{"formula": "zinc-blende ZnPo", "case": "gold dopant on a zinc site (Au_Zn), 1 in 16", "xc": "HSE", "calculated widest gap near the Fermi level [eV]": 0.206, "calculated gap between filled and empty levels [eV]": 0.000}
{"formula": "InAl2PAs2", "sg": "P3m1", "xc": "PBE0", "calculated widest gap near the Fermi level [eV]": 2.344, "calculated gap between filled and empty levels [eV]": 2.344}
{"formula": "CoCaS2O8", "sg": "C2/m", "xc": "HSE", "calculated widest gap near the Fermi level [eV]": 4.940, "calculated gap between filled and empty levels [eV]": 4.940, "largest spin moment on one atom [μB]": 2.705}
{"formula": "InNa3P2O8", "sg": "C2/m", "case": "silicon dopant on a phosphorus site (Si_P), 1 in 8", "xc": "HSE", "calculated widest gap near the Fermi level [eV]": 3.384, "calculated gap between filled and empty levels [eV]": 2.022, "net spin moment of the cell [μB]": 1, "largest spin moment on one atom [μB]": 0.695}
{"formula": "La2Cl5At", "sg": "Pm", "case": "neutral astatine self-interstitial (At_i), 32-atom cell", "xc": "TASK", "calculated widest gap near the Fermi level [eV]": 1.265, "calculated gap between filled and empty levels [eV]": 1.265}
{"formula": "Ca4NiO6", "sg": "R-3c", "case": "Se substituting for O, 1 in 24", "xc": "r²SCAN+rVV10", "calculated widest gap near the Fermi level [eV]": 0.746, "calculated gap between filled and empty levels [eV]": 0.746}
{"formula": "Zn2PBr", "sg": "P-4m2", "xc": "PBEsol+D3", "calculated widest gap near the Fermi level [eV]": 1.628, "calculated gap between filled and empty levels [eV]": 1.628}
{"formula": "Ge2As2Te5", "sg": "P-3m1", "case": "vanadium dopant on a germanium site, 1 in 8", "xc": "HISS", "calculated widest gap near the Fermi level [eV]": 0.598, "calculated gap between filled and empty levels [eV]": 0.598, "net spin moment of the cell [μB]": 3, "largest spin moment on one atom [μB]": 2.783}
{"formula": "lithium manganese dioxide (LiMnO2)", "sg": "Fddd", "case": "silver dopant on a lithium site (Ag_Li), 1 in 8", "xc": "optPBE-vdW", "calculated widest gap near the Fermi level [eV]": 0.606, "calculated gap between filled and empty levels [eV]": 0.606}
{"formula": "ordered AlP0.4As0.6", "sg": "C2", "case": "selenium dopant on an arsenic site (Se_As) (site 1 of 2), 5.56% Se", "xc": "HSE", "remark": "doubtful: differences from other cells or methods may come from unequal k-meshes, smearings or other settings", "calculated widest gap near the Fermi level [eV]": 2.063}
{"formula": "ordered Sn0.375Ge0.625Se0.125Te0.875", "sg": "P1", "xc": "HSE", "calculated widest gap near the Fermi level [eV]": 0.495, "calculated gap between filled and empty levels [eV]": 0.495}
{"formula": "ordered Ga0.375Al0.625P0.5As0.5", "sg": "R3m", "xc": "B3LYP", "calculated widest gap near the Fermi level [eV]": 2.336, "calculated gap between filled and empty levels [eV]": 2.336}
{"formula": "hexagonal Gd2O3", "sg": "P-3m1", "case": "Ce substituting for Gd, 1 in 12", "xc": "GGA-PBEsol", "calculated widest gap near the Fermi level [eV]": 3.063, "calculated gap between filled and empty levels [eV]": 0.000, "measured": "undoped Gd2O3 (cubic, Ia-3): band gap 5.4 eV"}
{"formula": "RuMg2H4", "sg": "Cmcm", "case": "iron dopant on a ruthenium site (Fe_Ru), 1 in 8", "xc": "HSE", "calculated widest gap near the Fermi level [eV]": 1.669, "calculated gap between filled and empty levels [eV]": 1.669}
{"formula": "BeCd4Se5", "sg": "I-4", "xc": "DD-RSH-CAM", "calculated widest gap near the Fermi level [eV]": 2.319, "calculated gap between filled and empty levels [eV]": 2.319}
{"formula": "Ruddlesden-Popper ZrBa2O4", "sg": "I4/mmm", "case": "strontium dopant on a barium site (Sr_Ba), 1 in 10", "xc": "GW (G0W0 from r²SCAN)", "calculated widest gap near the Fermi level [eV]": 4.744, "calculated gap between filled and empty levels [eV]": 4.744}
{"formula": "skippenite (Bi2Se2Te)", "xc": "HSE06+D3(BJ)", "calculated widest gap near the Fermi level [eV]": 1.145, "calculated gap between filled and empty levels [eV]": 1.145, "measured": "Bi2Se2Te (alloy, R-3m): band gap 0.25 eV (ARPES at 10-80 K)"}
{"formula": "magnesium aluminium oxide (MgAl2O4)", "sg": "I41/amd", "case": "palladium dopant on a magnesium site (Pd_Mg), 1 in 4", "xc": "vdW-DF-cx", "calculated widest gap near the Fermi level [eV]": 2.432, "calculated gap between filled and empty levels [eV]": 0.000}
{"formula": "Sc3InAl2N6", "sg": "Pm", "case": "Ti substituting for Sc (site 2 of 3), 1 in 6", "xc": "GGA-PBEsol", "calculated widest gap near the Fermi level [eV]": 0.789, "calculated gap between filled and empty levels [eV]": 0.000}
{"formula": "IrRb3O4", "sg": "I4/mmm", "case": "platinum dopant on an iridium site (Pt_Ir), 1 in 4", "xc": "HSEsol", "calculated widest gap near the Fermi level [eV]": 1.503, "calculated gap between filled and empty levels [eV]": 1.503, "largest spin moment on one atom [μB]": 1.024}
{"formula": "BiSr4Br5", "sg": "C2/m", "case": "neutral bromine-site vacancy (V_Br) (site 2 of 3), 30-atom cell", "xc": "DD-PBE0", "calculated widest gap near the Fermi level [eV]": 1.570, "calculated gap between filled and empty levels [eV]": 1.570, "net spin moment of the cell [μB]": 1, "largest spin moment on one atom [μB]": 0.022}
{"formula": "indium monoarsenide (InAs)", "case": "rhenium dopant on an indium site (Re_In), 1 in 16", "xc": "HSE", "remark": "doubtful", "calculated widest gap near the Fermi level [eV]": 0.267, "measured": "undoped InAs (zinc blende, F-43m): band gap 0.42 eV"}
{"formula": "gamma-Si3N4", "sg": "Fd-3m", "xc": "GGA-PBEsol", "calculated widest gap near the Fermi level [eV]": 3.290, "calculated gap between filled and empty levels [eV]": 3.290, "measured": "band gap 4.8 eV (cubic spinel, powder, soft X-ray absorption and emission spectroscopy)"}
{"formula": "ordered In0.6Ga0.4P0.8As0.2", "sg": "Cm", "case": "tin dopant on a gallium site (Sn_Ga) (site 2 of 2), 1 in 6", "xc": "HSE", "calculated widest gap near the Fermi level [eV]": 1.158, "calculated gap between filled and empty levels [eV]": 0.000}